[r²SCAN+SOC] InNTi2 MAX phase, scandium substituting for indium (ScIn), 1 in 8: density of states within about 0.4 eV of the Fermi level = 0.551 states/eV per atom
[PET-OMat-S (machine-learned potential)] CaMgLa4Se6 (P2/m): volume = 27.0 Å³ per atom
[DFT-r2SCAN] GeO, two-dimensional crystal: ionization potential = 6.06 eV
[AM05] Au5Cu3 (P4/mmm, tetragonal) (remark: doubtful: it includes the strain energy of another functional's geometry): formation energy = -0.03 eV per atom
[DFT-r2SCAN] CaCu4Zn2 (101) surface (I4/mmm, tetragonal), 7.8 Å film: mean distance to the nearest neighbour = 2.477 Å, distance between the film's outermost nuclei = 6.003 Å, shortest distance between two atoms = 2.357 Å
[r²SCAN+D3(BJ)] GeILa (P-3m1, trigonal), neutral germanium vacancy defect (VGe), 24-atom cell: mean outward shift of the defect site's first shell of neighbours = -0.166 Å, largest shift of a host atom = 0.167 Å
[DFT (LDA)] PbS (P63/mmc), (11-20) surface, 8.1 Å film: surface energy = 0.53 J/m²
[DFT-PBEsol] FeP4Si4 (P1, triclinic), rhodium substituting for iron (RhFe), 1 in 4: calculated widest gap near the Fermi level = 0.944 eV, calculated gap between filled and empty levels = 0.000 eV [measured: undoped FeP4Si4 (P1): band gap 1.18 eV (powder, diffuse reflectance)]